Simulation summary

| Formula | Symmetry | Case | lab value | Functional | Remark | Result |
|---|---|---|---|---|---|---|
| Hf2ZrV | Imm2, #44 | +1% equibiaxial strain in (001) | - | PBEsol | - | near-Fermi-level density of states (DOS, window half-width ≈ 0.2 eV) 1.410 states/eV per atom; Fermi-surface average of vF 2.396 10⁵ m/s; DOS spin polarization near EF -32.19 %; largest atomic spin magnetic moment 2.053 μ_B |
| Hf2ZrGeO8 | Amm2 | - | - | PBEsol | - | heat of formation -3.0 eV atom⁻¹ |
| Ag2TaNbO6 | R3 | +2.4% biaxial strain in the (11-20) plane, other dimensions held | - | LDA | - | calculated E_gap 2.0 eV |
| Cd5ZnS6 | P3m1, #156 | +1% equibiaxial strain in (0001) | - | Stillinger-Weber (force field) | - | mean atomic volume 24 Å^3/atom |
| Ni8CO | P4/mmm, #123 | in the ferromagnetic phase | - | rVV10 | - | near-Fermi-level density of states (DOS, window half-width ≈ 0.2 eV) 1.298 states/eV per atom; DOS spin polarization near EF -36.41 %; largest atomic spin magnetic moment 0.613 μ_B |
| GeSSe | P3m1, #156 | - | - | PBE+D3(BJ) | - | G_VRH 22.29 GPa; E_Hill 56.36 GPa; second-order elastic constant C11 127.1 GPa; second-order elastic constant C12 43.86 GPa; second-order elastic constant C13 16.24 GPa; second-order elastic constant C33 34.52 GPa |
| alpha-NaAlO2 | R-3m | - | - | PBE | doubtful | hole conductivity effective mass (directional harmonic mean) 2.298 m0 |
| MoW2N3 | P-62c, #190 | - | - | TPSS | - | calculated E_gap 0.0 eV |
| NaSb2 | C2/m, #12 | - | - | r²SCAN | - | heat of formation -0.3 eV atom⁻¹ |
| TiCo2Ni | P4/mmm, #123 | -0.8% equibiaxial strain in (100) | - | MACE-MPA-0 (machine-learned potential) | - | mean atomic volume 12 Å^3/atom |
| ScP2S4Cl | P4/mmm, #123 | - | - | PBEsol | - | near-Fermi-level density of states (DOS, window half-width ≈ 0.2 eV) 0.279 states/eV per atom |
| Ru3SiGe4 | P3m1, #156 | -1.5% equibiaxial strain in (0001) | - | r²SCAN | - | mean atomic volume 17 Å^3/atom |
| Sc3GaN4 | R-3m, #166 | - | - | PBEsol | - | mean atomic volume 11 Å^3/atom |
| rock-salt ZnTe | Fm-3m | - | ZnTe (F-43m): volume = 28.08 Å³/atom (diffraction) | LDA | - | mean atomic volume 22 Å^3/atom |
| BaCu | P6_3/mmc, #194 | - | - | PBE | - | heat of formation -0.1 eV atom⁻¹ |
| WS3 | P6/mmm, #191 | under 4 GPa | - | GFN1-xTB (tight binding) | - | calculated E_gap 0.0 eV |
| VO2 | Pmc21 | +4.5% biaxial strain in the (001) plane | - | PET-OMat-S (machine-learned potential) | not the ground state | ΔE vs. the undeformed cell 36.88 meV per atom; avg. in-plane stress (+ = tension) 11.61 GPa |
| CsNaPdI2Br4 | I-4m2, #119 | under 3 GPa | - | r²SCAN+D3(BJ)-ATM | - | mean atomic volume 30 Å^3/atom |
| bcc Fe | Im-3m | - | C12 = 140 GPa (α, 298 K), C44 = 116 GPa (bcc, 250 K), ordered moment = 2.2 μB (for Fe, neutron scattering), Poisson's ratio = 0.29 (α, 298 K), longitudinal speed of sound = 5950 m/s (polycrystal, electrolytic), transverse speed of sound = 3230 m/s (from measured elastic properties) | LDA | - | second-order elastic constant C12 199.5 GPa; second-order elastic constant C44 155.8 GPa; largest atomic spin magnetic moment 1.977 μ_B; Poisson's ratio νH in the Hill approximation 0.297; vL (polycrystal) 6.802 km s⁻¹; aggregate shear-wave velocity VS 3.657 km s⁻¹ |
| zinc-blende AlP | - | - | - | GFN1-xTB (tight binding) | - | mean atomic volume 22 Å^3/atom |
| Li2TaNbO6 | C2, #5 | +0.5% uniaxial strain parallel to [001] | - | PBEsol | - | cell length a 5.041 Å; b-axis length 9.593 Å; unit-cell parameter c 5.069 Å; volumetric mass density 5.323 g cm⁻³; average nearest-neighbor distance 1.978 Å; shortest O–neighbor distance in the first coordination shell 1.950 Å |
| CdIn2HfO6 | P-6m2 | - | - | vdW-DF2 | doubtful: it includes the strain energy of another functional's geometry | heat of formation -2.0 eV atom⁻¹ |
| MoSnSSe3 | - | sheet | - | r²SCAN+SOC | doubtful | electron work function 5.4 eV |
| GaBP2 | R3m, #160 | -3% equibiaxial strain in (0001) | - | PET-OMat-S+D3(BJ) (machine-learned potential) | - | min. optical phonon freq. at Γ (imag. as negative) 131.1 cm⁻¹ |
| CsInTe3 | P2_1/c, #14 | - | - | PET-OMat-S+D3(BJ) (machine-learned potential) | - | heat of formation -0.5 eV atom⁻¹ |
| Mn2ZrTiO6 | R3, #146 | +1.5% uniaxial strain parallel to [1-100] | - | rigid-ion Morse (force field) | - | mean atomic volume 12 Å^3/atom |
| TaWTi2N4 | P3m1, #156 | +2.4% uniaxial strain parallel to [0001] | - | PBEsol | - | mean atomic volume 10 Å^3/atom |
| monoclinic WO3 | P2_1/c, #14 | -0.8% equibiaxial strain in (001) | unstrained WO3 (P21/c): band gap = 2.8 eV (approximate) | PBEsol | - | calculated E_gap 1.4 eV |
| Pb2GeSi5 | Cm, #8 | -3% uniaxial strain parallel to [010] | - | r²SCAN | - | calculated E_gap 0.0 eV |
| In2GaSe2S2 | P3m1, #156 | under 8 GPa | - | LDA | - | mean atomic volume 22 Å^3/atom |
| BaTiS2H2 | Pmm2, #25 | fixed BaTiSe2H2 cell | - | PBE | - | calculated E_gap 0.8 eV |
| Al2AsSb | F-43m, #216 | - | - | r²SCAN+D3(BJ) | doubtful: it includes the strain energy of another functional's geometry | ΔE relative to the P-4m2 configuration 7.964 meV per atom |